Computed values

Cs₂Ca₂PAs [P4mm, #99] / AM05 / direction-averaged hole mass m_h (harmonic mean) 1.046 m_e
Y₆WO₁₂ [R-3, #148], +2% [0001] uniaxial strain, lateral dimensions fixed / HSE06 hybrid DFT / computed energy band gap 4.69 eV
Mn3Sn [Pm-3n] / r2SCAN+rVV10 (remark: not the ground state) / computed energy band gap 0.00 eV [expt.: Mn3Sn (P63/mmc): band gap = 0 eV (a metal, no gap)]
VFe₈ [I4/mmm, #139], +1.5% biaxial strain parallel to (001) / DFT (PBEsol) (remark: doubtful) / net magnetization 1.78 Bohr magnetons per atom
Rb₂LiAlH₆ [Fm-3m, #225] / HSE06 hybrid DFT / ΔE_f -0.27 eV/atom
UNiSb₂ [P4/nmm, #129] / PET-OMat-S (machine-learned potential) (remark: not the ground state) / atomic volume 21.6 A^3/atom
AgAu2InSb2 [P-4m2] / DFT (PBEsol) / lattice parameter along the a axis 4.608 Å / unit-cell parameter c 6.564 Å / D_calc 10.25 g cm⁻³ / average nearest-neighbor distance 2.828 Å
HgGaSe2 [I4/mcm], at 6 GPa / r2SCAN meta-GGA / average DOS within approximately ±0.2 eV of the Fermi level 0.399 states/eV per atom
ZrS₂ [P6₃mc, #186], +0.5% biaxial strain parallel to (0001) / SCAN+rVV10 / atomic volume 23.4 A^3/atom
Cr6InP [Pm-3], on the lattice of Cr6AlP / r2SCAN+rVV10 / average DOS within approximately ±0.2 eV of the Fermi level 0.641 states/eV per atom
Na₂AlBO₄ [I-4, #82] / SevenNet-l3i5 (machine-learned potential) / elastic constant C44 78.89 GPa / isotropic Poisson ratio (VRH) 0.266 / speed of sound (longitudinal, polycrystalline) 7.786 km/s / S-wave velocity of the polycrystalline material 4.394 km/s / Debye temperature (elastic) 661.6 K
Hf₂CoSi₂ [C2/m, #12], +3% biaxial strain parallel to (001) / BEEF-vdW / average DOS within approximately ±0.2 eV of the Fermi level 0.681 states/eV per atom
Mn2SiGe [P21] / HISS / net magnetization 1.96 Bohr magnetons per atom [expt.: MnSi0.5Ge0.5 (alloy, B20 cubic chiral, P213): saturation moment per atom = 0.5 μB (high-field magnetization)]
Pt5Ni7 [C222] / MACE-MPA-0 (machine-learned potential) (remark: without LO-TO splitting) / top zone-centre optical mode 237 cm⁻¹
FeHf₂Si₂ [Immm, #71] / DFT (PBEsol) / Debye temperature (elastic) 449.6 K
Cd₂HgZnS₄ [Cm, #8] / DFT (PBEsol) / direction-averaged hole mass m_h (harmonic mean) 0.271 m_e / E_rel (reference: Pm ordering, 62% unlike pairs) -5.100 meV atom⁻¹
BaSrRu₂O₆ [Imm2, #44] / DFT-LDA / net magnetization 0.27 Bohr magnetons per atom
HfPd₄Ga₃ [R-3m, #166] / PET-OMAD-S (machine-learned potential) / incompressibility 147 GPa
BaBi2Ga2O7 [R32] / HSE06 hybrid DFT / computed energy band gap 4.52 eV
Ti₄Pd₃Pt [Fmm2, #42] / DFT (PBEsol) / atomic volume 15.1 A^3/atom
Co₆IrGe₄ [P3m1, #156] / vdW-DF2 / computed energy band gap 0.00 eV
Al9In3N2 [P-3m1] / PET-MAD-S 1.6 (machine-learned potential) (remark: without LO-TO splitting) / top zone-centre optical mode 785 cm⁻¹
ZnAl₃AsTe₄ [P1, #1] / AK13 (remark: doubtful) / electron effective mass 0.51 m_e
Ba₅P₂OSe [P4/mmm, #123] / DFT (PBEsol) / electron effective mass 0.27 m_e
ordered Rb₀.₅Na₂.₅As [Immm, #71], +1% biaxial strain parallel to (010) / DFT (PBEsol) / computed energy band gap 0.00 eV
Mg2Mn2S3Se [Cm], +1% uniaxial strain along [001] / SevenNet-0+D3(BJ) (machine-learned potential) / atomic volume 22.6 A^3/atom
SnPb2Si13 [P-42m] / TASK / computed energy band gap 0.00 eV
Ag₈In₃ [C2/m, #12] / r2SCAN meta-GGA / lattice parameter along the a axis 9.397 Å / b-axis length 4.122 Å / unit-cell parameter c 10.91 Å / D_calc 9.850 g cm⁻³ / average nearest-neighbor distance 2.930 Å / angle β between the conventional lattice vectors a and c 105.7 degrees
Co₂NiGa₃ [P4/mmm, #123] / LAK (remark: doubtful: it includes the strain energy of another functional's geometry) / ΔE_f -0.10 eV/atom
TiHfN2 [R-3m] / PBEsol+DMFT / largest long-lived d-shell local moment in the paramagnetic state 0.125 Bohr magnetons / instantaneous d-shell moment (maximum over sites) 1.452 Bohr magnetons / QP mass enhancement 1.172
K₃Mg₂F₇ [I4/mmm, #139], -3% biaxial strain parallel to (001) / DFT (PBEsol) / electron effective mass 0.57 m_e
Ca₂TeF₂ [P-3m1, #164], (11-20) plane strained biaxially by -1.5%, remaining dimensions unchanged / DFT-LDA / electron effective mass 0.55 m_e